A (001) slab of cubic NaO₃Br (P2₁3) (13.3-Å-thick slab) was studied in PBEsol, where its electron affinity equals 2.50 eV. A (110) slab of TiN (titanium nitride) (6.0-Å-thick slab) was studied in PET-OMAD-S (machine-learned potential), where its specific surface energy equals 3.10 J m⁻². tetragonal CoNiSi₄ (cobalt nickel silicide) (P4/mmm) was studied in PBE (remark: doubtful: it includes the strain energy of another functional's geometry), where its enthalpy of formation equals -0.44 eV per atom. The point defect Mo_Se (q = 0) in cubic MoOSe (P2₁3) (24-atom host supercell) was studied in r²SCAN+rVV10 (remark: doubtful: the average over energy may be far from the value at the Fermi level itself, and can even change the other way), where its density of states within about 0.4 eV of the Fermi energy equals 0.734 states/eV per atom. rhombohedral BaSr₂Zr₂Nb₂O₁₂ (R3m) was studied in LDA, where its effective mass of electrons equals 0.57 m_e. orthorhombic In₃GaP₂As₂ (Fmm2) was studied in SevenNet-0 (machine-learned potential), where its G_H equals 23.13 GPa, its VRH-averaged elastic modulus E equals 60.60 GPa, its mixing enthalpy with respect to P-4m2 In₂PAs and P-4m2 Ga₂PAs equals 8.444 meV per atom, its ν_H equals 0.310, its hardness (Vickers, empirical estimate) equals 3.492 GPa and its polycrystalline longitudinal elastic wave velocity v_l equals 4.123 km s⁻¹. Within PBEsol, MgBiSbO6 (P42nm) is found to have a G_H of 75.21 GPa, a VRH-averaged elastic modulus E of 193.5 GPa, a max. Γ phonon freq. (computed cell) of 707.3 1/cm, a mixing enthalpy with respect to P42/mnm MgBi₂O₆ and P42/mnm MgSb₂O₆ of 2.555 meV per atom, a ν_H of 0.286 and a polycrystalline longitudinal elastic wave velocity v_l of 6.034 km s⁻¹. A (100) slab of orthorhombic Ga₃AsSb₂ (Imm2) (8.6-Å-thick slab) was studied in LDA, where its electron affinity equals 4.08 eV. Within LDA, the (110) surface of L10 MnGa (P4/mmm) (11.3 Å film) is found to have a specific surface energy of 1.89 J m⁻². Within optB88-vdW, trigonal WSeTe (P3m1) is found to have a calculated largest eigenvalue gap in the neighborhood of the Fermi level of 0.423 eV and a calculated HOMO-LUMO energy gap ΔE_HL of 0.423 eV. Within PBE+D3(BJ), the point defect Br_S in 1T-SnSSe (1/9 substitution) is found to have a substitutional energy of -0.16 eV. Within SevenNet-l3i5 (machine-learned potential), the (101) surface of Ba3Sc2O6 (I4/mmm) (4.0 Å film) is found to have a specific surface energy of 0.58 J m⁻². cubic intermetallic AgPb₃ (Fm-3m) was studied in PBEsol, where its density of states within about 0.4 eV of the Fermi energy equals 0.569 states/eV per atom and its max. Γ phonon freq. (computed cell) equals 74.88 1/cm. Within AM05, the (110) surface of zinc-blende ZnSe (F-43m) (8.1 Å film) is found to have an electron affinity of 3.72 eV. Experiment gives the (110) surface of ZnSe (F-43m) an electron affinity of 4.12 eV ((110) face, photoemission ionisation energy minus band gap). The point defect Cl_Te in rhombohedral CdTe (cadmium telluride) (R3m) (6.25% Cl-doped, under +1% (111) epitaxial strain) was studied in PBEsol, where its lattice constant a equals 4.621 Å, its c equals 11.18 Å, its ⟨d⟩ from the doped site to its 4 NNs equals 2.853 Å and its atomic volume change ΔΩ/Ω_0 equals -0.101 %. Within PBEsol, a neutral S vacancy in Cd3SSe2 (P-3m1) (24-atom cell) is found to have an average displacement of first-nearest-neighbor atoms away from the defect site of 0.079 Å and a largest host-atom relaxation distance of 0.094 Å. The (10-10) surface of C14 SrMg2 (P63/mmc) (16.7 Å film) was studied in PBE, where its calculated electronic band gap equals 0.00 eV. hexagonal intermetallic LaPt₅ (P6/mmm) was studied in WC, where its density of states within about 0.4 eV of the Fermi energy equals 0.689 states/eV per atom. Within PBEsol, a (11-20) slab of trigonal Si₂CGe (P3m1) (3.4-Å-thick slab) is found to have a specific surface energy of 0.49 J m⁻². The point defect Siᵢ (q = 0) in FeB-type HfSi (32-atom simulation cell, Hf-rich chemical potentials) was studied in PBE, where its ΔE_f equals 5.98 eV. Within PET-OMat-S (machine-learned potential), monoclinic intermetallic Ni₃Sn₂Bi₂ (C2/m) is found to have a cell volume per atom of 19.7 A^3/atom. Within PBE, the point defect Br_O in hexagonal TiO₂ (titanium oxide) (P6₂22) (16.7% Br doping) is found to have a net μ_spin per cell of 1 μB and a highest spin moment of any atom of 0.333 μB. monoclinic NbMoSe₄ (niobium molybdenum selenide) (Cm) was studied in r²SCAN+D3(BJ)-ATM, where its cell volume per atom equals 21.3 A^3/atom. Within PBE, a (111) slab of antifluorite K₂Te (4.8-Å-thick slab) is found to have a calculated lowest direct band-gap energy E_dir of 2.090 eV. tetragonal ordered Al₀.₅Ga₀.₅P (P-4m2) was studied in PBE, where its crystal density equals 3.157 g/cm^3, its average nearest-neighbour interatomic distance equals 2.382 Å, its average distance from Ga to its 4 nearest neighbors equals 2.388 Å and its average distance from Al to its 4 nearest neighbors equals 2.380 Å. A (001) film of SrTe (about 13 Å thick, with Ba for the outermost Sr) was studied in r2SCAN, where its calculated electronic band gap equals 1.96 eV. A (110) slab of orthorhombic intermetallic Nb₂RhGa (Pmmm) (9.3-Å-thick slab) was studied in PW91, where its electron work function equals 4.67 eV. orthorhombic Ag₂In₂TeSe₃ (Fmm2) was studied in PBEsol, where its compression modulus equals 51 GPa. A (100) slab of tetragonal ordered Ga₀.₂Al₀.₈As (I-4) (4.5-Å-thick slab) was studied in r2SCAN, where its calculated lowest direct band-gap energy E_dir equals 0.493 eV. Within RPBE, a (0001) slab of rhombohedral intermetallic Zr₂Ta₃ (R-3m) (14.6-Å-thick slab) is found to have a density of states within about 0.2 eV of the Fermi energy of 1.516 states/eV per atom. Within PBE+D2, a 2D slab of rhombohedral NbSSe (R3m) (N = 2 layers) is found to have a calculated electronic band gap of 0.00 eV. The (110) surface of HfZrO4 (I41/a) (7.2 Å film) was studied in LDA, where its valence band maximum below the vacuum level equals 6.24 eV.